Calculated properties

Task: estimate the PET-OMat-S (machine-learned potential) result for V2CSb (#194).
Answer: volume per atom 13.6 Å^3/atom

Q: What does DFT-PBEsol give for SbGeSi6 (R3)?
A: The near-Fermi-level density of states (DOS, window half-width ≈ 0.2 eV) is 0.328 states/eV per atom, the G_VRH is 33.37 GPa, the polycrystalline Young's modulus (Hill) is 86.66 GPa, the elastic constant C11 is 102.5 GPa, the elastic constant C12 is 49.38 GPa and the elastic constant C13 is 53.12 GPa.

Task: estimate the WC result for In3NAs2 (P3m1) (+3% uniaxial strain along [0001], other dimensions held).
Answer: calculated energy band gap 0.00 eV

Task: estimate the DFT-HSE06 result for Bi2O2Se (bismuth oxyselenide) (#139).
Answer: a 3.875 Å, c 12.25 Å, volumetric mass density 9.552 g/cm^3, average distance from each atom to its closest neighbor 2.503 Å, distance from selenium to the closest atom in its first coordination shell 3.283 Å and longest Se bond length in the first coordination shell 3.875 Å
When it is measured, a = 3.88, c = 12.16 Å (tetragonal layered).

Task: estimate the DFT-HSE06 result for Y5Ga (#123) (remark: doubtful: it includes the strain energy of another functional's geometry).
Answer: ΔE_f -0.20 eV atom⁻¹

Task: estimate the DFT-HSE06 result for Ba4MgZn (#123).
Answer: calculated energy band gap 0.00 eV

Q: What does DFT-PBEsol give for MgZnO2 (#65) (-1.5% biaxial strain in the (001) plane) (remark: without LO-TO splitting)?
A: The highest optical phonon frequency at Γ is 608 cm⁻¹.

Q: What does r2SCAN+D4 give for NaCuC2 (#123) (+0.5% uniaxial strain along [100]) (remark: doubtful)?
A: The direction-averaged optical dielectric constant is 4.601 and the isotropically averaged refractive index n(λ → ∞) is 2.145.

Task: estimate the BEEF-vdW result for Mg2C3 (Pnnm) (-2.4% biaxial strain in the (001) plane).
Answer: volume per atom 12.4 Å^3/atom

Q: What does DFT-r2SCAN give for Lu2C3N6 (R32) (+1.5% biaxial strain in the (10-10) plane)?
A: The c is 15.15 Å, the volumetric mass density is 4.649 g/cm^3, the average distance from each atom to its closest neighbor is 1.416 Å, the distance from nitrogen to the closest atom in its first coordination shell is 1.224 Å, the longest N bond length in the first coordination shell is 1.224 Å and the ε_zz (z normal to the (10-10) plane) is -2.301 %.
As measured, unstrained Lu2C3N6 (R32) has a = 6.273, c = 14.681 Å (293 K, diffraction).

Q: What does DFT-HSE06 give for In7N2P4As (R3m) (-2.25% uniaxial strain along [11-20])?
A: The volume per atom is 22.7 Å^3/atom.

Q: What does optB86b-vdW give for CrNi5 (#65) (on the lattice of WNi5)?
A: The near-Fermi-level density of states (DOS, window half-width ≈ 0.2 eV) is 1.692 states/eV per atom, the spin polarization ratio near the Fermi energy is 41.65 % and the largest single-site spin moment (m_max) is 1.936 μ_B.

Q: What does DFT-r2SCAN give for Ag2ZnPbSe4 (#82)?
A: The lowest zone-centre optic mode frequency (negative when imaginary) is 24.09 cm⁻¹, the orientation-averaged phonon thermal conductivity at 300 K is 0.913 W/mK, the κ_L (⊥ c, 300 K) is 0.945 W/mK, the κ_L along the c axis at 300 K is 0.850 W/mK and the average lattice thermal conductivity of the isotopically pure crystal at 300 K is 0.915 W/mK.

Task: estimate the MGGAC result for SiGeO4 (#1) (at 2 GPa).
Answer: calculated energy band gap 5.76 eV

Q: What does PBEsol+DMFT give for Ti2ZnGe (P4/mmm)?
A: The highest long-lived on-site d-electron moment in the paramagnetic (PM) phase is 0.248 μ_B, the maximum instantaneous local moment of a d shell is 1.672 μ_B and the quasiparticle mass enhancement is 1.278.

Task: estimate the DFT-PBEsol result for HgZnSi2P4 (#82) (remark: doubtful).
Answer: effective mass of electrons 0.30 m0

Task: estimate the DFT (LDA) result for ZnHfN2 (#141) (remark: doubtful: it includes the strain energy of another functional's geometry).
Answer: ΔE_f -1.24 eV atom⁻¹

Task: estimate the MACE-MPA-0 (machine-learned potential) result for Ba2InO3Cl (#129).
Answer: volume per atom 20.4 Å^3/atom

Task: estimate the r2SCAN+SOC result for AuSnAs (#156) (remark: doubtful).
Answer: mean Fermi velocity ⟨v_F⟩ 9.466 10⁵ m/s

Q: What does OFR2 give for Hf5BN4 (I4/m) (at 6 GPa)?
A: The near-Fermi-level density of states (DOS, window half-width ≈ 0.2 eV) is 0.246 states/eV per atom.

Q: What does DFT-PBEsol give for BaCaNb2B8 (#71)?
A: The lowest zone-centre optic mode frequency (negative when imaginary) is 116.1 cm⁻¹.

Task: estimate the DFT-r2SCAN result for Rb2PdCuCl6 (#225).
Answer: volume per atom 23.5 Å^3/atom

Q: What does DFT-HSE06 give for CSi5 (#156)?
A: The calculated energy band gap is 0.00 eV.

Task: estimate the DFT-PBEsol result for CsNaMg2P2 (#99) (remark: doubtful).
Answer: static ε_r 13.1

Task: estimate the DFT-PBEsol result for Sr2CaTe3 (#164).
Answer: lowest zone-centre optic mode frequency (negative when imaginary) 66.36 cm⁻¹, direction-averaged optical dielectric constant 6.498, isotropically averaged refractive index n(λ → ∞) 2.549 and Δn (n_e − n_o) 0.003

Q: What does MS-B86bl give for SrFeCoSi2 (#119) (+2.25% biaxial strain in the (001) plane, other dimensions held)?
A: The near-Fermi-level density of states (DOS, window half-width ≈ 0.2 eV) is 0.512 states/eV per atom, the strain energy is 13.08 meV/atom and the mean in-plane normal stress in the tension-positive convention is 5.544 GPa.

Task: estimate the PET-OMAD-S (machine-learned potential) result for GaB3AsBi3 (#8).
Answer: volume per atom 20.7 Å^3/atom

Q: What does GFN1-xTB (tight binding) give for GaAl3BAs5 (#160)?
A: The lowest zone-centre optic mode frequency (negative when imaginary) is 29.54 cm⁻¹.

Q: What does DFT-HSE06 give for AgGaSTe (#9)?
A: The harmonic average of the effective mass of holes over crystal directions is 0.299 m0.

Task: estimate the DFT (LDA) result for LaLiSTe (#166) (-0.75% biaxial strain in the (10-10) plane).
Answer: calculated energy band gap 1.98 eV

Q: What does DFT-r2SCAN give for Cu2HgSnSeS2Te (#8)?
A: The near-Fermi-level density of states (DOS, window half-width ≈ 0.4 eV) is 0.124 states/eV per atom, the highest Γ-point phonon frequency of the simulation cell is 300.1 cm⁻¹ and the enthalpy of mixing ΔH_mix from the Cm end members Cu2HgSnSe3Te and Cu2HgSnS3Te is 7.284 meV/atom.

Q: What does r2SCAN+SOC give for Hg2SiS4 (#121)?
A: The harmonic average of the effective mass of holes over crystal directions is 0.739 m0.